compound & space group & case & method & remark & result & measured \\
\hline
Ni$_6$SbN$_2$ & P-31m & - & r2SCAN+rVV10 & - & average volume per atom 12.5 Å³ per atom & - \\
TiV$_4$Al$_2$C$_3$ & R-3m & - & r²SCAN & - & average volume per atom 11.5 Å³ per atom & - \\
Sr4Fe3ZrO12 & P4/mbm & - & r2SCAN+U & - & ΔE$_f$ -2.58 eV per atom & - \\
ZrNb$_3$ & P4/nmm & - & r²SCAN & - & average volume per atom 19.3 Å³ per atom & - \\
Ce$_2$TiO$_6$ & Ccce & - & r²SCAN & - & density 6.24 g cm⁻³; cohesive energy per atom 6.84 eV per atom & - \\
BaPtAs & P-6m2 & - & r²SCAN & - & elastic shear modulus 31 GPa; elastic modulus 81 GPa & - \\
CaFeSiO$_5$ & C2/c & - & r²SCAN & - & magnetic moment 0.00 μB/atom & - \\
MgTiCo2 & Fm-3m & - & GGA-PBE & - & density 6.05 g cm⁻³; energy above the convex hull of competing phases 29 meV per atom; cohesive energy per atom 4.42 eV per atom; Fermi-level density of states 0.20 per eV per atom & - \\
La3EuO4Se2 & P3m1 & - & GGA-PBEsol & - & computed band gap excluding the 4f states in the Hubbard-I limit 1.9 eV & - \\
CsMnBr3 & P63/mmc & - & r2SCAN+rVV10 & - & density 4.50 g cm⁻³; energy above the convex hull of competing phases -34 meV per atom; cohesive energy per atom 3.36 eV per atom & density = 4.3 g/cm³ (CsNiCl3 type, 298 K, pycnometry) \\
CrAsO4 & P21/c & - & r2SCAN+U+rVV10 & - & maximum local moment m$_{max}$ 2.38 μB; μ$_{0M}$ 0.00 T; energy of the lowest non-ferromagnetic order relative to the ferromagnetic state -14 meV per magnetic atom & - \\
BaTi2O5 & C2 & - & r²SCAN & - & ΔE$_f$ -3.39 eV per atom & - \\
RbGeH$_3$ (rubidium germyl) & R3m & - & r²SCAN & - & density 2.93 g cm⁻³; energy above the convex hull of competing phases 36 meV per atom; cohesive energy per atom 2.48 eV per atom & - \\
Mn$_5$Ni$_7$Cu$_4$Ge$_4$ & C2 & - & r²SCAN & - & maximum local moment m$_{max}$ 3.71 μB; μ$_{0M}$ 1.03 T; absolute DOS spin polarization at E$_F$ 22 %; energy of the lowest non-ferromagnetic order relative to the ferromagnetic state 44 meV per magnetic atom & - \\
Sr(ClO$_2$)$_2$ (strontium chlorite) & Ccce & - & r2SCAN+rVV10 & - & ΔE$_f$ -1.02 eV per atom & - \\
VCoB$_4$ & P6/mmm & - & r²SCAN & - & average volume per atom 7.5 Å³ per atom & - \\
Sc$_4$Rh$_7$Ge$_6$ & Im-3m & - & r²SCAN & - & magnetic moment 0.00 μB/atom & - \\
K$_3$CrO$_4$ (potassium chromate(V)) & I-42m & - & r2SCAN+U & - & average volume per atom 18.2 Å³ per atom & - \\
Zr$_2$Pt$_2$GaSb & I-42d & no spin & r2SCAN+D3 & - & average volume per atom 20.4 Å³ per atom & - \\
ordered Mg$_{0.5}$Zn$_{0.5}$O & I4$_1$/amd & - & r²SCAN & - & ΔE$_f$ -2.27 eV per atom & - \\
LaCdAlO$_4$ & I4mm & - & r²SCAN & - & average volume per atom 12.0 Å³ per atom & - \\
BeHfSe & R-3m & no spin & r²SCAN & - & average volume per atom 19.4 Å³ per atom & - \\
Ra$_3$SrTe$_4$ & Pm-3m & - & r2SCAN+rVV10 & - & magnetic moment 0.00 μB/atom & - \\
V$_2$F$_5$ & P2$_1$/c & - & r2SCAN+U & - & density 3.86 g cm⁻³ & - \\
DyTiGe & P4/nmm & - & GGA-PBE & 4f moments left out & maximum local moment m$_{max}$ 0.35 μB; μ$_{0M}$ 0.04 T; absolute DOS spin polarization at E$_F$ 22 %; energy of the lowest non-ferromagnetic order relative to the ferromagnetic state 6 meV per magnetic atom & ordered moment = 9.4 μB (for Dy, give or take 0.2, at 2 K, by neutron diffraction, on a powder) \\
BaCu$_2$O$_2$ & I4$_1$/amd & - & GGA-PBE & - & ΔE$_f$ -1.35 eV per atom & - \\
NaZr$_3$Se$_6$ & R-3 & - & r2SCAN+rVV10 & - & density 4.86 g cm⁻³; energy above the convex hull of competing phases -1 meV per atom; cohesive energy per atom 5.10 eV per atom; Fermi-level density of states 0.35 per eV per atom & - \\
GdTlNa$_2$Cl$_6$ & R$\bar{3}$, #148 & - & r2SCAN+rVV10 & the magnetic order is undecided & magnetic moment 0.70 μB/atom & - \\
Ni$_2$Ga$_2$Sn & P3m1 & - & GGA-PBE & - & ΔE$_f$ -0.29 eV per atom & - \\
FeNi$_4$P & C2/m & - & r²SCAN & - & maximum local moment m$_{max}$ 3.01 μB; μ$_{0M}$ 0.84 T; absolute DOS spin polarization at E$_F$ 34 %; energy of the lowest non-ferromagnetic order relative to the ferromagnetic state 55 meV per magnetic atom & - \\
zincblende beryllium sulphide & F-43m & - & HSE & - & magnetic moment 0.00 μB/atom & - \\
YPt$_2$Sn & P6$_3$/mmc & - & GGA-PBE & - & average volume per atom 20.6 Å³ per atom & - \\